Computed values

FeOCl (Pmmn), on the r2SCAN+U+rVV10 structure | r2SCAN+U+rVV10 with independent particles and HSE06's gap, where absorption reaches 1 per μm | theoretical optical band gap energy: 3.28 eV; vs expt.: band gap 1.9 eV
1T-ZrSe2 (P-3m1) | LAK | mean atomic volume: 27.6 A^3/atom
alpha-Al | optB86b-vdW | longitudinal acoustic velocity (v_L): 6.54 km/s | shear wave velocity: 3.27 km/s | Debye temperature: 429 K; vs expt.: longitudinal speed of sound 6.32 km/s (at 5 MHz), transverse speed of sound 3.13 km/s (at 5 MHz), Debye temperature 385 K (calorimetric)
1T-ZrS2 (P-3m1) | r2SCAN0 | theoretical VBM–CBM gap: 2.82 eV; vs expt.: band gap 1.68 eV (n-type)
Sr-åkermanite (Sr2MgSi2O7) (P-421m), on the r2SCAN structure | DD-r2SCANH with spin-orbit coupling | theoretical VBM–CBM gap: 8.44 eV; vs expt.: optical gap 7.29 eV (powder, 10 K, host exciton peak in synchrotron VUV excitation spectrum)
ilmenite CoTiO3 | HSE06 (remark: without LO-TO splitting) | ω_max(Γ): 713 cm⁻¹; vs expt.: highest zone-centre phonon 695 cm⁻¹ (powder, Raman spectroscopy)
HoAu3 (Pmmn) | HSE06+D3 | formation energy from the elements: -0.76 eV atom⁻¹
rock-salt LiF | PBE | theoretical VBM–CBM gap: 8.81 eV; vs expt.: band gap 13.7 eV (single crystal, optical absorption)
zinc-blende AlAs (F-43m) | revTPSS | lattice constant a: 5.673 angstrom; vs expt.: a = 5.661 Å (zincblende, 298 K)
hcp Zn (P63/mmc) | r2SCAN, Reuss's bound, as under hydrostatic pressure | bulk modulus B: 56 GPa; vs expt.: bulk modulus 72 GPa (hcp)
α-Mg3Bi2 | r2SCAN+rVV10 | elastic stiffness coefficient c33: 80.0 GPa | elastic stiffness coefficient c44: 16.0 GPa | elastic stiffness coefficient c66: 18.0 GPa
CdSiP2 (I-42d) | vdW-DF2 | formation energy from the elements: -0.20 eV atom⁻¹; vs expt.: formation enthalpy -108.8 kJ/mol
GdAs (Fm-3m) | r2SCAN+D4 (remark: in its own antiferromagnetic order) | magnetic moment: 0.00 μB/atom
LiCaAlF6 (P-31c) | r2SCAN+rVV10 | bulk modulus B: 78 GPa
ThSi2 (P6/mmm) | BEEF-vdW, with its ensemble's spread | formation energy from the elements: -0.61 eV atom⁻¹; vs expt.: formation enthalpy -174.1 kJ/mol (hexagonal, 298 K)
V2GeC (P63/mmc) | AM05 | mean atomic volume: 11.5 A^3/atom
LiNiPO4 (Pnma) | revPBE+D3 (remark: D3 may have made this false) | maximum Gamma-point phonon wavenumber with the LO-TO correction: 1126 cm⁻¹
NdN (Fm-3m) | vdW-DF3-opt2 | mean atomic volume: 16.9 A^3/atom; vs expt.: volume 17.18 Å³/atom (diffraction)
rhombohedral GeTe | r2SCAN+D4 | theoretical E_g^dir: 0.87 eV
brucite (Mg(OH)2) | r2SCAN | lattice constant a: 3.144 angstrom | lattice parameter c: 4.676 angstrom; vs expt.: a = 3.142 Å (brucite type)
L12 FeNi3 (Pm-3m) | LAK | magnetic moment: 1.42 μB/atom; vs expt.: saturation moment per atom 1.183 μB (magnetic induction)
SbSeI (Pnma) | r2SCAN0 | lattice constant a: 9.057 angstrom | unit-cell edge length b: 4.154 angstrom | lattice parameter c: 10.705 angstrom; vs expt.: a = 8.708, b = 4.131, c = 10.422 Å (on the paper's own axes)
B2 IrAl (Pm-3m) | PBE0 | mean atomic volume: 13.3 A^3/atom
ilmenite NiTiO3 | revPBE | lattice constant a: 5.090 angstrom | lattice parameter c: 13.977 angstrom; vs expt.: a = 5.031, c = 13.788 Å (ilmenite, 298 K)